barium metaniobate (BaNb2O6) (C2/m) | evGW0@PBEsol | theoretical smallest direct gap: 5.998 eV [measured: BaNb2O6 (C2221): band gap 3.77 eV (powder, diffuse reflectance)]